Task: estimate the PET-MAD-S 1.6 (machine-learned potential) result for Na<sub>2</sub>Mg<sub>2</sub>CS (space group #99).
Answer: lowest ω<sub>opt</sub>(Γ) (< 0 if imaginary) 68.95 cm⁻¹

Task: estimate the PBEsol result for WTi<sub>3</sub>O<sub>8</sub> (space group #10) (remark: without LO-TO splitting).
Answer: highest-frequency Γ mode without LO–TO splitting 731 cm⁻¹

Q: What does SevenNet-0 (machine-learned potential) give for Au (space group #225) (+1.5% isotropic strain within the (001) plane)?
A: The mean atomic volume is 18.2 Å^3/atom.
In the lab, unstrained Au (Fm-3m) shows a volume of 16.88 Å³/atom (293 K, diffraction).

Q: What does PBEsol give for Ag<sub>2</sub>CuSn (space group #6)?
A: The density of states N(E) averaged over approximately E<sub>F</sub> ± 0.2 eV is 0.278 states/eV per atom.

Task: estimate the revTPSS result for Ge<sub>3</sub>Si<sub>5</sub>C<sub>5</sub>Sn<sub>3</sub> (space group #156) (+1% [1-100] uniaxial strain).
Answer: theoretical VBM–CBM gap 0.00 eV

Task: estimate the PBEsol result for ordered Sn<sub>0.5</sub>Ge<sub>0.5</sub>Pb<sub>6</sub> (space group #160).
Answer: ρ 8.075 g cm⁻³, mean NN distance 2.917 Å, a-axis length 4.799 Å, cell parameter along the c axis 82.84 Å and ⟨d⟩ from the Pb site to its 4 NNs 2.959 Å

Q: What does r²SCAN+D3(BJ) give for Ga8Se7S (space group Pm)?
A: The CBM effective mass is 0.21 m_e.

Task: estimate the vdW-DF-cx result for rock-salt NaF (space group Fm-3m) (remark: without LO-TO splitting).
Answer: highest-frequency Γ mode without LO–TO splitting 237 cm⁻¹
As measured, NaF (Fm-3m) has a highest zone-centre phonon of 250.5 cm⁻¹.

Task: estimate the PBEsol result for Cd<sub>4</sub>Mg<sub>4</sub>Te<sub>7</sub>Se (space group #156).
Answer: harmonic mean of the directional hole effective masses 0.295 m_e

Task: estimate the r2SCAN result for Ni<sub>3</sub>AgCu<sub>2</sub>Sn<sub>2</sub> (space group #65) (biaxially strained by +1.6% in the (100) plane, cell otherwise fixed).
Answer: density of states N(E) averaged over approximately E<sub>F</sub> ± 0.4 eV 0.504 states/eV per atom

Task: estimate the mBJ result for moissanite-6H (SiC) (P63mc (form 2) before relaxation).
Answer: theoretical lowest direct bandgap 4.105 eV
Measurements on SiC (cubic, F-43m) find a smallest direct gap of 6.0 eV (300 K).

Task: estimate the PBEsol result for hexagonal LaCl<sub>3</sub> (-1.6% isotropic strain within the (0001) plane).
Answer: strain perpendicular to the (0001) plane 1.378 %